Computed values

At the DFT-r2SCAN level, CaSc2Ga6 intermetallic in Immm, No. 71 shows an avg. Bader vol. (Ca) of 15.1 Å3, an avg. Bader vol. (Sc) of 12.1 Å3 and an avg. Bader vol. (Ga) of 23.9 Å3.
According to DFT-r2SCAN, NbCo5 intermetallic in Cmmm, No. 65 has a net spin moment of 1.08 μB per atom.
According to DFT-r2SCAN, Sc5RuIn4 intermetallic in P4/mmm, No. 123 has a 450 nm reflectance of 50 %, a 550 nm reflectance of 51 %, a 633 nm reflectance of 50 % and a 650 nm reflectance of 50 %.
According to DFT-r2SCAN, CaSc4 intermetallic in I4/mmm, No. 139 has an average volume per atom of 28.0 Å^3/atom.
According to DFT-r2SCAN, SnTeO4 in Pnc2, No. 30 has a VB1–VB2 splitting of 0.74 eV.
According to DFT-r2SCAN, Ca2MgNi9 intermetallic in R-3m, No. 166 has a Ni–Ni nearest-neighbor distance of 2.37 angstrom, a Mg–Ni nearest-neighbor distance of 2.80 angstrom and a Ca–Ni nearest-neighbor distance of 2.82 angstrom.
At the DFT-r2SCAN level, CuScOSe in P4/nmm shows a modulus of the scandium nuclear quadrupole coupling e²Qq/h of 23.1 MHz, a highest Sc NQR frequency of 4.96 MHz, an EFG Vzz (O) of 0.47 ×10²¹ V/m², an EFG asymmetry parameter η at the O site of 0.00, a modulus of the oxygen nuclear quadrupole coupling e²Qq/h of 0.288 MHz and a highest O NQR frequency of 0.086 MHz.
At the DFT-r2SCAN level, NaAgCuF6 (sodium silver copper fluoride) in P4_2nm, No. 102 shows an electron density-of-states effective mass of 3.2 m₀, an effective density of states in the conduction band at room temperature of 1.4e+20 cm^-3, a separation between the lowest conduction band and the next one of the same spin of 0.49 eV, a hole eff. mass of 6.1 m₀, a hole density-of-states effective mass of 9.7 m₀ and an effective density of states at the valence band edge at room temperature of 7.5e+20 cm^-3.
At the DFT-r2SCAN level, BaPtIn intermetallic in P2_13, No. 198 shows a lightness in the CIE L*a*b* color space of 73, an a* value of -7, a yellowness (b*) of 5 and a C* of 8.
According to r2SCAN+rVV10, CuUCl6 (copper uranium chloride) in C2/m, No. 12 has a CBM effective mass of 1.70 m₀.
According to DFT-r2SCAN, BaAu3Ga intermetallic in I4mm, No. 107 has a lightness in the CIE L*a*b* color space of 82, an a* value of -6, a yellowness (b*) of 2 and a C* of 7.
At the DFT-r2SCAN level, YNb2Ru5B2 (yttrium niobium ruthenium boride) in Cmmm, No. 65 shows a n(B 2p) per atom summed over filled states of 2.4 and a barycentre of the filled part of the B 2p band referenced to the Fermi energy of -4.02 eV.
According to DFT-r2SCAN, Mn2FePt in I-4m2 has a volume-specific absorption cross-section σ_abs/V of a small sphere in H₂O (400–700 nm) of 10 μm²/μm³ and a volume-specific absorption cross-section σ_abs/V of a small sphere in H₂O (700–1350 nm) of 4.9 μm²/μm³.
At the r2SCAN+rVV10 level, TlYS2 in R-3m shows a n(Tl 6s) per atom summed over filled states of 1.9, a band center ε_6s − E_VBM of occupied Tl states of -4.59 eV, a n(Tl 6p) per atom summed over filled states of 0.9, a n(Y 4d) per atom summed over filled states of 1.7, a n(S 3p) per atom summed over filled states of 4.7 and a band center ε_3p − E_VBM of occupied S states of -2.59 eV.
At the DFT-r2SCAN level, YbGa2Ge3 in Cmc21 shows an average volume per atom of 21.4 Å^3/atom. Experimentally, it has a volume of 21.68 Å³/atom (diffraction).
According to DFT-r2SCAN, VZn2 intermetallic in Cmcm, No. 63 has a plasma frequency of 3.38 eV, an rms electron group velocity at EF of 4.17 ×10⁵ m/s, an interconnect figure of merit ρλ of 19.2 ×10⁻¹⁶ Ω m², a lowest Drude plasma frequency of 2.39 eV, a plasma frequency along the direction where it is highest of 4.06 eV and an electrical resistivity times electron mean free path (ρ·λ) for transport along the best axis of 13.0 ×10⁻¹⁶ Ω m².